{"formula": "potassium lanthanum sulfide", "sg": "R-3m", "measured": "volume 28.79 Å³/atom (300 K, diffraction)", "xc": "r2SCAN+D3(BJ)-ATM", "average volume per atom [A^3/atom]": 29}
{"formula": "Sr2LaFeO6", "sg": "Fm-3m", "xc": "hybrid DFT (HSE06)", "remark": "not the ground state", "average volume per atom [A^3/atom]": 14}
{"formula": "Pb4STeSe2", "sg": "P21/m", "xc": "DFT (r2SCAN)", "average volume per atom [A^3/atom]": 30}
{"formula": "AgAu5O4", "sg": "C2/m", "xc": "AM05", "average volume per atom [A^3/atom]": 16}